Computed values

Measurements on BaZn2As2 (tetragonal ThCr2Si2-type (beta), I4/mmm) find a band gap of 0.23 eV (ceramic, four-probe dc conductivity). Calculations on alpha-BaZn2As2 (Pnma) (on the r2SCAN structure) with G0W0 and the Wannier-Mott model, for the lowest exciton, which may be dark or indirect (remark: with the binding by the Wannier–Mott model) yield a theoretical optical band gap energy of 0.93 eV.
Experiment gives BiO(IO3) (Pca21) an optical gap of 3.27 eV (indirect, hydrothermal photocatalyst powder, UV-vis diffuse reflectance Tauc). With G0W0 and the Bethe-Salpeter equation, for the lowest exciton, which may be dark or indirect, we obtain for bismuthyl iodate (Pca2$_1$) (after r2SCAN+rVV10 structural relaxation) (remark: estimated for the indirect exciton, with the direct one at 3.88 eV) a theoretical optical band gap energy of 3.66 eV.
Experiment gives ZnDyCsTe3 (Cmcm) a band gap of 2.12 eV (approximate value). Calculations on ZnDyCsTe$_3$ (Cmcm) (after r2SCAN+rVV10 structural relaxation) with G0W0 and the Wannier-Mott model, for the lowest exciton, which may be dark or indirect (remark: with the binding by the Wannier–Mott model; 4f levels left out) yield a theoretical optical band gap energy of 2.63 eV.
With r²SCAN+rVV10 with independent particles and HSE06's gap, where absorption reaches 1 per μm, we obtain for iron thiophosphate (C2/m) (after r2SCAN+rVV10 structural relaxation) (remark: by direct transitions alone, 0.06 eV above the indirect gap) a theoretical optical band gap energy of 2.71 eV.
As measured, CdEuGeS4 (Ama2) has a band gap of 2.5 eV. With r²SCAN with independent particles and HSE06's gap, where absorption reaches 1 per μm, we obtain for CdEuGeS$_4$ (Ama2) (r2SCAN-optimized structure) a theoretical optical band gap energy of 2.17 eV.
Experiment gives ZrO2 (P42/nmc) a band gap of 5.8 eV (tetragonal). With r²SCAN with independent particles and r²SCAN's gap, where absorption reaches 1 per μm, we obtain for t-zirconium(IV) oxide (r2SCAN-optimized structure) (remark: by direct transitions alone, 0.11 eV above the indirect gap) a theoretical optical band gap energy of 4.71 eV.
Experiment gives GaSb (F-43m) a band gap of 0.67 eV (zincblende, 300 K). With r²SCAN with spin-orbit coupling, by independent particles and with the shift to HSE06's gap, where absorption reaches 1 per μm, we obtain for gallium(III) antimonide (after r2SCAN+rVV10 structural relaxation) a theoretical optical band gap energy of 0.84 eV.
With G0W0 and the Wannier-Mott model, for the lowest exciton, which may be dark or indirect, we obtain for Bi$_2$Mg$_2$Ca (P$\bar{3}$m1) (after r2SCAN+rVV10 structural relaxation) (remark: with the binding by the Wannier–Mott model) a theoretical optical band gap energy of 1.47 eV.
Calculations on indium monoiodide (Cmcm) (after r2SCAN+rVV10 structural relaxation) with r²SCAN+rVV10 with independent particles and G0W0's gap, where absorption reaches 1 per μm (remark: by direct transitions alone, 0.19 eV above the indirect gap) yield a theoretical optical band gap energy of 2.11 eV.
Calculations on SrZrO3 (Pnma) (on the r2SCAN structure) with r²SCAN with independent particles and HSE06's gap, where absorption reaches 1 per μm yield a theoretical optical band gap energy of 5.49 eV.
When AgNbO3 (Pbcm) is measured, the band gap is 2.8 eV (polycrystal, UV-vis absorption). Calculations on silver metaniobate (Pbcm) (r2SCAN-optimized structure) with G0W0 and the Bethe-Salpeter equation, for the lowest exciton, which may be dark or indirect (remark: estimated for the indirect exciton, with the direct one at 3.11 eV) yield a theoretical optical band gap energy of 3.03 eV.
As measured, Hg3Cs2S4 (Ibam) has a band gap of 2.81 eV (direct). With r²SCAN+rVV10 with independent particles and HSE06's gap, where absorption reaches 1 per μm, we obtain for Hg$_3$Cs$_2$S$_4$ (Ibam) (after r2SCAN+rVV10 structural relaxation) a theoretical optical band gap energy of 3.05 eV.
With r²SCAN+rVV10 with independent particles and HSE06's gap, where absorption reaches 1 per μm, we obtain for Cd$_2$SrSb$_2$ (P$\bar{3}$m1) (after r2SCAN+rVV10 structural relaxation) a theoretical optical band gap energy of 0.85 eV.
Experimentally, Sr4V2O21Se6 (Fdd2) has a band gap of 2.66 eV (powder, UV-vis diffuse reflectance). Calculations on Sr$_4$V$_2$O$_{21}$Se$_6$ (Fdd2) (r2SCAN-optimized structure) with r²SCAN with independent particles and HSE06's gap, where absorption reaches 1 per μm yield a theoretical optical band gap energy of 4.18 eV.
Experiment gives KI (Fm-3m) a band gap of 6.3 eV (direct). With r²SCAN with spin-orbit coupling, by independent particles and with the shift to HSE06's gap, where absorption reaches 1 per μm, we obtain for KI (Fm-3m) (on the r2SCAN+rVV10 structure) a theoretical optical band gap energy of 4.74 eV.
In the lab, GeS (Pnma) shows a band gap of 1.65 eV (orthorhombic, direct). Calculations on orthorhombic germanium(II) sulfide (Pnma) (after r2SCAN+rVV10 structural relaxation) with G0W0 and the Wannier-Mott model, for the lowest exciton, which may be dark or indirect (remark: with the binding by the Wannier–Mott model) yield a theoretical optical band gap energy of 1.81 eV.
Measurements on Ta2Ba3Se9 (P21/c) find a band gap of 1.6 eV (monoclinic Ba3TM2Se9 type, powder, 298 K, UV-vis diffuse reflectance). Calculations on Ta$_2$Ba$_3$Se$_9$ (P2$_1$/c) (after r2SCAN+rVV10 structural relaxation) with r²SCAN+rVV10 with independent particles and HSE06's gap, where absorption reaches 1 per μm yield a theoretical optical band gap energy of 2.02 eV.
Calculations on NaCl-type neodymium(III) nitride (r2SCAN-optimized structure) with r²SCAN with independent particles and HSE06's gap, where absorption reaches 1 per μm (remark: by direct transitions alone, 0.13 eV above the indirect gap; 4f levels left out) yield a theoretical optical band gap energy of 0.71 eV.
In experiments on ZnSnAs2 (I-42d), the band gap is 0.73 eV. With r²SCAN+rVV10 with independent particles and G0W0's gap, where absorption reaches 1 per μm, we obtain for chalcopyrite zinc tin diarsenide (after r2SCAN+rVV10 structural relaxation) a theoretical optical band gap energy of 0.75 eV.
Experimentally, Li2GeO3 (Cmc21) has an optical gap of 6.0 eV. Calculations on lithium metagermanate (Cmc2$_1$) (r2SCAN-optimized structure) with r²SCAN with independent particles and HSE06's gap, where absorption reaches 1 per μm (remark: by direct transitions alone, 0.08 eV above the indirect gap) yield a theoretical optical band gap energy of 5.75 eV.
Calculations on K2ReH9 (P-62m) (on the r2SCAN structure) with G0W0 and the Bethe-Salpeter equation, for the lowest exciton, which may be dark or indirect yield a theoretical optical band gap energy of 6.36 eV.
With G0W0 and the Wannier-Mott model, for the lowest exciton, which may be dark or indirect, we obtain for mixed-valence perovskite AuCsCl$_3$ (after r2SCAN+rVV10 structural relaxation) (remark: with the binding by the Wannier–Mott model) a theoretical optical band gap energy of 1.12 eV.